{"formula": "cassiterite (O2Sn)", "case": "+3% biaxial strain in the (100) plane", "xc": "PET-OMAD-S+D3(BJ) (machine-learned potential)", "remark": "without LO-TO splitting", "highest zone-center phonon [cm⁻¹]": 719, "observed": "unstrained O2Sn (rutile, P42/mnm): highest zone-centre phonon = 776 cm⁻¹ (single crystal, B2g, Raman)"}
{"formula": "Ag4SrSb2", "sg": "R-3m", "xc": "MS-B86bl", "volume [Å³ per atom]": 23.5, "observed": "volume = 23.19 Å³/atom (295 K, diffraction)"}
{"formula": "ordered Cd0.5Zn0.5Se0.5Te0.5", "sg": "P3m1", "case": "-1.5% biaxial strain in the (0001) plane", "xc": "Stillinger-Weber (force field)", "volume [Å³ per atom]": 27.4}
{"formula": "AgCuGa2S2Te2", "sg": "C2", "case": "on the lattice of AgCuIn2S2Te2", "xc": "DFT-PBEsol", "remark": "without LO-TO splitting", "highest zone-center phonon [cm⁻¹]": 252}
{"formula": "HfO4Sn", "sg": "I-4m2", "case": "+1.6% biaxial strain in the (110) plane, other dimensions held", "xc": "DFT-r2SCAN", "mean distance to the nearest neighbour [Å]": 2.070, "shortest distance from Hf to its first shell of neighbours [Å]": 2.073, "longest distance from Hf to its first shell of neighbours [Å]": 2.147}
{"formula": "RhCuAl2", "sg": "P4/mmm", "xc": "DFT-PBEsol", "Drude plasma energy (along c) [eV]": 5.282, "resistivity times mean free path, ρλ (mean over directions) [10⁻¹⁶ Ω m²]": 9.554, "resistivity times mean free path, ρλ (in the basal plane) [10⁻¹⁶ Ω m²]": 8.323, "resistivity times mean free path, ρλ (along c) [10⁻¹⁶ Ω m²]": 13.57, "Poisson's ratio (Hill average)": 0.339, "longitudinal speed of sound in a polycrystal [km/s]": 6.025}
{"formula": "H6Mg2Sr", "sg": "P-31m", "case": "-0.75% biaxial strain in the (11-20) plane", "xc": "DFT (LDA)", "energy relative to the unstrained cell [meV/atom]": 0.273, "mean in-plane stress, positive in tension [GPa]": -0.479}
{"formula": "Cd5MgS3Se3", "sg": "P3m1", "xc": "DFT-HSE06", "volume [Å³ per atom]": 26.7}
{"formula": "ScIn2YN4", "sg": "C2/m", "xc": "DFT (LDA)", "volume [Å³ per atom]": 12.4}
{"formula": "Cu3Mg2S4Te", "sg": "R3m", "case": "-1.5% uniaxial strain along [0001]", "xc": "DFT (LDA)", "volume [Å³ per atom]": 20.0}
{"formula": "F6PdTl2", "sg": "Fm-3m", "case": "-2.25% uniaxial strain along [110]", "xc": "DFT-r2SCAN", "remark": "doubtful: two programs disagree under PBEsol", "static dielectric constant": 12.2}
{"formula": "AlHfSe", "sg": "P4/nmm", "xc": "DFT-PBEsol", "density of states within about 0.2 eV of the Fermi level [states/eV per atom]": 0.424}
{"formula": "HSnZr3", "sg": "Pm-3m", "case": "on the lattice of Ti3SnH", "xc": "DFT-r2SCAN", "density of states within about 0.2 eV of the Fermi level [states/eV per atom]": 0.894, "Drude plasma energy (mean over directions) [eV]": 5.415, "resistivity times mean free path, ρλ (mean over directions) [10⁻¹⁶ Ω m²]": 7.199}
{"formula": "ordered Cd0.25Zn0.75Se0.25Te0.75", "sg": "R3m", "xc": "Stillinger-Weber (force field)", "lowest optical phonon at the zone centre (negative if imaginary) [cm⁻¹]": 41.64}
{"formula": "AgLaOS", "sg": "Cmme", "xc": "DFT-HSE06", "volume [Å³ per atom]": 19.8, "observed": "AgLaOS (P4/nmm): volume = 18.53 Å³/atom (diffraction)"}
{"formula": "Co3Fe2Ni", "sg": "C2/m", "xc": "DFT-PBEsol", "volume [Å³ per atom]": 10.7}
{"formula": "CdLi2S3SiTe", "sg": "Cm", "xc": "PET-MAD-S 1.6 (machine-learned potential)", "formation energy [eV per atom]": -1.01}
{"formula": "GdCuOSe", "sg": "P4/nmm", "case": "+1.5% uniaxial strain along [100]", "xc": "DFT-PBEsol", "volume [Å³ per atom]": 16.2}
{"formula": "BaBiFMg", "sg": "P4/nmm", "xc": "WC", "calculated band gap [eV]": 0.98, "observed": "band gap = 0.9 eV (LaOAgS-type (1111) tetragonal, powder, diffuse reflectance)"}
{"formula": "MoNV", "sg": "P3m1", "xc": "WC", "formation energy [eV per atom]": -0.66}
{"formula": "CaCd3La2", "sg": "P4/mmm", "xc": "SevenNet-0 (machine-learned potential)", "lowest optical phonon at the zone centre (negative if imaginary) [cm⁻¹]": 37.75}
{"formula": "CoCu2Ni3Sn2", "sg": "Fmmm", "case": "at 6 GPa", "xc": "WC", "density of states within about 0.2 eV of the Fermi level [states/eV per atom]": 0.436}
{"formula": "MgO4Sr", "sg": "C2", "xc": "AM05", "volume [Å³ per atom]": 12.3}
{"formula": "MnS2", "sg": "R-3m", "xc": "r2SCAN+rVV10", "volume [Å³ per atom]": 20.1, "observed": "MnS2 (Pa-3): volume = 18.76 Å³/atom (diffraction)"}
{"formula": "AgF4La", "sg": "P4/mmm", "xc": "MS1", "volume [Å³ per atom]": 16.3}
{"formula": "ordered In0.4Ga0.6P0.4Sb0.6", "sg": "R3m", "xc": "DFT-PBEsol", "lowest optical phonon at the zone centre (negative if imaginary) [cm⁻¹]": 28.86, "mean lattice thermal conductivity at 300 K [W/(m K)]": 7.500, "lattice thermal conductivity across the c axis at 300 K [W/(m K)]": 8.931, "mean lattice thermal conductivity at 300 K with a single isotope of each element [W/(m K)]": 7.571}
{"formula": "white tin (Sn)", "xc": "HISS", "volume [Å³ per atom]": 27.0, "observed": "volume = 27.06 Å³/atom (298 K, diffraction)"}
{"formula": "CaHfO3", "sg": "C2/m", "xc": "DFT-PBEsol", "remark": "without LO-TO splitting", "highest zone-center phonon [cm⁻¹]": 677}
{"formula": "Cu2S", "sg": "Pn-3m", "xc": "r2SCAN0", "calculated band gap [eV]": 3.60, "observed": "Cu2S (phase not stated): band gap = 1.2 eV"}
{"formula": "MoSi8VW2", "sg": "P4/mmm", "xc": "PET-OMat-S (machine-learned potential)", "elastic constant C44 [GPa]": 172.5, "Poisson's ratio (Hill average)": 0.193, "longitudinal speed of sound in a polycrystal [km/s]": 7.292, "transverse speed of sound in a polycrystal [km/s]": 4.497, "elastic Debye temperature [K]": 621.0}
{"formula": "AuClRb2", "sg": "Cmcm", "case": "+2.4% uniaxial strain along [010]", "xc": "DFT-HSE06", "volume [Å³ per atom]": 38.5}
{"formula": "As2Cs2HgNa2", "sg": "R-3m", "xc": "mBEEF", "formation energy [eV per atom]": -0.48}